DFT results

1. Te6O11Br2 (space group Cmcm), neutral O vacancy (site 1 of 4), 38-atom cell, from the pure elements: PBE+D4 (remark: doubtful: it includes the strain energy of another functional's geometry) formation energy 2.73 eV
2. CoPtNi (space group Imm2), (010) facet, 5.4 Å thick: vdW-DF-cx net magnetic moment 1.00 μB per atom
3. 3R-molybdenum(IV) sulfide (space group R3m), two-dimensional crystal, layer count 2: LDA (remark: doubtful) ionization potential 5.56 eV [observed: MoS2 (2H monolayer, P63/mmc): ionisation energy 6.02 eV (monolayer, UPS)]
4. Nb3CN2 (space group P-6m2), Hf incorporated on the Nb sublattice (Hf(Nb)) (next to 3 C and 3 N), 1-in-12 replacement: PBEsol substitution energy 0.12 eV
5. In2AlP2As (space group P3m1): RPBE mean electron effective mass 0.09 electron masses
6. PdNiSi2 (space group Pmn21), (100) facet, 8.5 Å thick: PBE density of states within about 0.2 eV of the Fermi level 0.411 states/eV per atom
7. BiGaO3 (space group R32): PBE volume 13.4 Å³ per atom
8. ordered TaSe1.5S0.5, two-dimensional crystal: PBE density of states within about 0.4 eV of the Fermi level 0.602 states/eV per atom
9. body-centered cubic wolfram, substitutional Nb (Nb(W)), 12.5% Nb doping: LAK density of states within about 0.4 eV of the Fermi level 0.348 states/eV per atom
10. Ti (space group P6/mmm), (10-10) surface, 12.9 Å film: r²SCAN density of states within about 0.2 eV of the Fermi level 1.185 states/eV per atom
11. cubic CsPbBr3 (space group Pm-3m): GW (G0W0 from PBEsol) computed band gap 2.21 eV
12. Ti3CN2 (space group I4/mmm): PBEsol volume 9.5 Å³ per atom